Simulation summary

Y$_6$NbO$_{12}$ [R$\bar{3}$, no. 148] by MACE-MPA-0 (machine-learned potential) => shear modulus (Hill average) 63.42 GPa, Young's modulus (Hill average) 165.7 GPa, elastic constant C11 226.0 GPa, elastic constant C12 107.2 GPa, elastic constant C13 90.87 GPa, elastic constant C33 251.9 GPa
RhCo5Ni4 [P3m1] by PBEsol => volume 10.8 Å³ per atom
silicon diselenide (SiSe$_2$) [C222$_1$, no. 20] by rev-vdW-DF2 => electron effective mass 0.91 electron masses
Co4Pd3 [I4/mmm] by EAM (force field) (remark: without LO-TO splitting) => highest zone-center phonon 274 cm⁻¹
Ti$_4$Mn$_3$Pd [P4/mmm, no. 123], uniaxial strain ε = +1.6% along [110] by r2SCAN (remark: doubtful) => magnetic moment 0.17 μB per atom
Ag$_2$Zn$_5$Al [Pbam, no. 55], +3% biaxial strain in (010), no Poisson relaxation by r2SCAN => density of states within about 0.4 eV of the Fermi level 0.292 states/eV per atom, mean in-plane stress, positive in tension 4.817 GPa
LaCr2Si2 [I4/mmm] by MACE-MPA-0 (machine-learned potential) => volume 18.0 Å³ per atom
cubic titanium monocarbide, uniaxial strain ε = +1% along [110] by MEAM (force field) => volume 10.8 Å³ per atom; vs experimental value: unstrained TiC (Fm-3m): volume 10.13 Å³/atom (diffraction)
Li$_8$WSe$_3$O$_{16}$ [P2, no. 3] by mBJ (remark: doubtful) => hole mass (harmonic mean over directions) 7.001 m_e
Li2Pb2Se3 [C2/m] by PBEsol (remark: doubtful) => lattice constant a 13.16 Å
PdFe$_2$Te$_4$ [C2/m, no. 12] by PET-OMat-S (machine-learned potential) => volume 22.0 Å³ per atom
Sr$_2$Cr$_2$O$_5$ [Pmmm, no. 47], ISPIN = 1 by LDA => volume 11.5 Å³ per atom
C$_6$H$_{14}$N$_2$Te$_{10}$ [P$\bar{1}$, no. 2] by rVV10 (remark: without LO-TO splitting) => highest zone-center phonon 2947 cm⁻¹
MnHgTe$_2$ [R$\bar{3}$m, no. 166], uudd state by PBEsol (remark: doubtful) => energy relative to the parallel start 76.49 meV per Mn atom
Pb$_2$Sb$_2$Te$_3$S$_2$ [Cm, no. 8] by MACE-MPA-0 (machine-learned potential) => formation energy -0.24 eV per atom
Ni$_3$AgSn$_2$Sb [Cm, no. 8], under 8 GPa pressure by r2SCAN => longest distance from Ni to its first shell of neighbours 2.748 Å, change in volume -6.134 %